First-principles data

1. tetragonal NaFe4N4 (I4/m): r2SCAN volume 11.3 Å³ per atom
2. monoclinic Cu2HgBeO5 (P2): r2SCAN+rVV10 volume 10.2 Å³ per atom
3. Mn2As (P4/nmm): r2SCAN+rVV10 volume 15.1 Å³ per atom [expt.: volume = 14.86 Å³/atom (diffraction)]
4. trigonal ScC3Bi4 (P3m1): r2SCAN+rVV10 volume 23.4 Å³ per atom
5. orthorhombic Tm3Os (Pnma): r2SCAN+rVV10 volume 24.8 Å³ per atom
6. FeTiTe (F-43m): r2SCAN volume 16.6 Å³ per atom
7. hexagonal V3Se5 (P63/mmc): r2SCAN+rVV10 volume 20.1 Å³ per atom
8. monoclinic AlZrMoS5 (C2/m): r2SCAN+rVV10 volume 19.8 Å³ per atom
9. TcSi2 (I4/mmm): r2SCAN volume 12.9 Å³ per atom
10. monoclinic Cu2NiO3 (P2/c): r2SCAN+U volume 10.0 Å³ per atom
11. monoclinic Ca2Ag2SiO5 (C2): r2SCAN volume 15.4 Å³ per atom
12. PtMoS4 (P63/mmc): r2SCAN+rVV10 volume 18.9 Å³ per atom
13. hexagonal ScNb3B8 (P6/mmm): r2SCAN volume 9.3 Å³ per atom
14. monoclinic ordered BiTe0.5Se2.5 (Pm): r2SCAN+rVV10 volume 26.4 Å³ per atom
15. La2WO5(O2) (P21): r2SCAN+rVV10 volume 12.8 Å³ per atom
16. In2SiTe5 (P21): r2SCAN+rVV10 volume 34.4 Å³ per atom